Simulation summary

At the DFT-PBEsol level, InGa3P2Sb2 (Cmm2) (-1.5% uniaxial strain along [100]) shows an average volume per atom of 25.2 Å³/atom.

At the PET-OMat-S (machine-learned potential) level, Ru3CuPtNi7 (Pmmm, no. 47) shows an average volume per atom of 12.1 Å³/atom.

At the DFT-r2SCAN level, HfTi2GeO8 (Cmmm, no. 65) shows an average volume per atom of 10.7 Å³/atom.

According to rev-vdW-DF2, ScInSeTe2 (R-3m, no. 166) (R-3m ordered phase, 33% dissimilar pairs) has an average volume per atom of 28.8 Å³/atom.

According to MACE-MPA-0 (machine-learned potential), CoNi4Ag3 (P4mm, no. 99) has an average volume per atom of 13.6 Å³/atom.

At the r2SCAN+D3(BJ) level, ordered TiTaS2.5Se1.5 (P3m1, no. 156) (P = 3 GPa) shows an average volume per atom of 19.0 Å³/atom.

At the DFT-PBEsol level, V4Fe4Co (I4/mmm) (remark: doubtful: it relaxed to a cell whose proportions differ from the given one's by over 8%) shows an average volume per atom of 11.2 Å³/atom.

At the DFT-HSE06 level, rock-salt ScP (Fm-3m, no. 225) shows an average volume per atom of 18.7 Å³/atom. In the lab, it shows a volume of 18.74 Å³/atom (diffraction).

At the DFT-r2SCAN level, Fe2Si (P4/mmm, no. 123) (spin-unpolarized) shows an average volume per atom of 10.2 Å³/atom.

According to DFT-PBEsol, IrCo2Cu2Al (Imm2, no. 44) has an average volume per atom of 12.2 Å³/atom.

At the DFT-r2SCAN level, CoTiCl6 (R-3, no. 148) shows an average volume per atom of 21.5 Å³/atom.

At the HISS level, ordered Pb3Si0.5Ge0.5O (P4/mmm, no. 123) shows an average volume per atom of 24.1 Å³/atom.